DFT results

crystal, symmetry, case, functional, remark, result, experiment
SnGeN2, Ima2, -, PBE0@PBE, -, theoretical band gap 1.93 eV, -
vacancy-ordered double perovskite cesium chlorostannate, -, -, r2SCAN0, -, theoretical lowest direct bandgap 4.972 eV, "optical gap 4.89 eV (powder, diffuse reflectance)"
LiAgB2C2, Imm2, -, PBE, -, theoretical band gap 0.00 eV, -
B2 RuAl, Pm-3m, at 7.5 GPa, PET-MAD-S 1.6 (machine-learned potential), -, atomic volume 12.8 A^3/atom, RuAl (Pm-3m) at ambient pressure: volume 13.39 Å³/atom (diffraction)
Li3Ni2Ge3, Pn-3m, -, PBE, -, maximum site-projected spin moment 0.000 μ_B, -
VFe2Co, P4/mmm, +1.5% uniaxial strain parallel to [100], PBE, doubtful, density of states within about 0.2 eV of the Fermi energy 0.995 states/eV per atom; average band velocity magnitude at E_F 2.245 10⁵ m/s; degree of spin polarisation around E_F -62.32 %; maximum site-projected spin moment 1.873 μ_B, -
CsI, Fm-3m, "+3% biaxial strain in the (001) plane, other dimensions held", MACE-MPA-0 (machine-learned potential), -, "strain energy 8.779 meV atom⁻¹; average in-plane normal stress (+ tensile, − compressive) 0.763 GPa", -
In2AlGaO6, R3, +0.8% isotropic strain within the (0001) plane, PET-OMAD-S+D3(BJ) (machine-learned potential), -, "strain energy 1.702 meV atom⁻¹; average in-plane normal stress (+ tensile, − compressive) 3.173 GPa", -
zinc-blende cadmium monosulfide, F-43m, "-1.5% equibiaxial strain in (001), other strain components zero", PBE, -, lowest zone-center optical phonon frequency (negative if imaginary) 229.7 cm⁻¹, -
TlGaPAs, P3m1, -, PET-OMat-S (machine-learned potential), -, E_f -0.03 eV per atom, -
K2Mg2PSb, P3m1, -, PET-MAD-S 1.6 (machine-learned potential), -, C44 6.15 GPa; Hill-averaged Poisson ratio 0.274, -
Sn2ZrTiO6, P4mm, -, GW (G0W0 from PBE), -, theoretical lowest direct bandgap 3.386 eV, -
In2GaAsSb2, Pmn2_1, +2.4% uniaxial strain parallel to [100], PBEsol, -, atomic volume 30.7 A^3/atom, -
Ba2BiTaO6, P4/mmm, -, RPBE, -, density of states within about 0.2 eV of the Fermi energy 0.079 states/eV per atom, -
Ba2SnTiO6, P4mm, -, rigid-ion Morse (force field), doubtful, relative energy E_rel (reference: Pmm2 structure) -3.96 meV atom⁻¹, -
PrH3O3, P6_3/m, -, LDA, -, magnetization M 0.29 Bohr magnetons per atom, -
MgZnO2, P-4m2, -, LDA, -, atomic volume 11.5 A^3/atom, -
InGa5Te6, -, "two-dimensional crystal, in-plane strain: -1.2%, biaxial", PBEsol, -, theoretical lowest direct bandgap 1.384 eV, -
MgZnSn2O6, R3, -2% isotropic strain within the (0001) plane, PBE, -, theoretical band gap 2.00 eV, -
Fe2GaSb, P2_1, "-2.4% equibiaxial strain in (001), other strain components zero", SevenNet-0 (machine-learned potential), -, "strain energy 15.33 meV atom⁻¹; average in-plane normal stress (+ tensile, − compressive) -7.717 GPa", -
silicon(IV) selenide (SiSe2), Pa-3, -, LDA, -, atomic volume 18.8 A^3/atom, SiSe2 (Ibam): volume 28.25 Å³/atom (diffraction)
calcium difluoride (CaF2), P4/mmm, -, PBE, -, atomic volume 14.2 A^3/atom, CaF2 (Fm-3m): volume 13.58 Å³/atom (diffraction)
Zr3CN2, P-3m1, "+1.5% equibiaxial strain in (11-20), other strain components zero", rev-vdW-DF2, -, density of states within about 0.2 eV of the Fermi energy 0.321 states/eV per atom, -
ScLuAl2O6, P2_1/c, external pressure of 3 GPa, r2SCAN, -, atomic volume 10.9 A^3/atom, -
Pb2PTaO6, Amm2, -, MACE-MPA-0 (machine-learned potential), without LO-TO splitting, ω_max(Γ) 867 cm⁻¹, -
GeSiC2, P3m1, +1% isotropic strain within the (0001) plane, PBEsol, without LO-TO splitting, ω_max(Γ) 846 cm⁻¹, -
GaBP2, P3m1, -, PBE, doubtful, total (electronic + ionic) dielectric constant 11.1, -
fluorite-type magnesium difluoride, -, "-3% strain along [110], no Poisson relaxation", rSCAN, without LO-TO splitting, ω_max(Γ) 448 cm⁻¹, unstrained MgF2 (P42/mnm): highest zone-centre phonon 515 cm⁻¹ (polarized Raman scattering at room temperature)
Os2FeSn, Fm-3m, -, PBEsol, -, density of states within about 0.2 eV of the Fermi energy 0.909 states/eV per atom; average band velocity magnitude at E_F 2.991 10⁵ m/s; degree of spin polarisation around E_F 23.92 %; G_VRH 95.00 GPa; Young's modulus (Voigt–Reuss–Hill average) 252.7 GPa; C11 336.6 GPa, -
Zn5S4Te, I-4m2, -, SevenNet-l3i5 (machine-learned potential), -, atomic volume 22.0 A^3/atom, -
Pt2SSe3, -, "two-dimensional crystal, in-plane strain: -1%, biaxial", PBEsol, -, nearest-neighbor distance averaged over all atoms 2.434 Å; distance between the outermost atomic planes 2.713 Å; distance from sulfur to the closest atom in its first coordination shell 2.379 Å; maximum distance from S to its first-shell neighbors 2.393 Å, -
FePd, Pm-3m, -, rev-vdW-DF2, not the ground state, theoretical band gap 0.00 eV, -